When WMoS<sub>2</sub>Se<sub>2</sub> in P3m1 (-0.75% biaxial strain parallel to (0001)) is calculated with PET-MAD-S 1.6+D3(BJ) (machine-learned potential), the volume is 19.0 Å³ per atom.
We ran DFT (PBEsol) on ordered Mo<sub>0.5</sub>W<sub>0.5</sub>N in P-6m2 (+2% biaxial strain parallel to (0001)) and found that its volume is 10.3 Å³ per atom.
We ran MACE-MPA-0 (machine-learned potential) on Ni6AuCu2Sn3 in P-3m1 (+2% biaxial strain in the (0001) plane) and found that its volume is 14.2 Å³ per atom.
When BaSnP<sub>2</sub>O<sub>8</sub> in C2/m is calculated with DFT (PBE), the volume is 15.0 Å³ per atom. In the lab, it shows a volume of 14.13 Å³/atom (293 K, diffraction).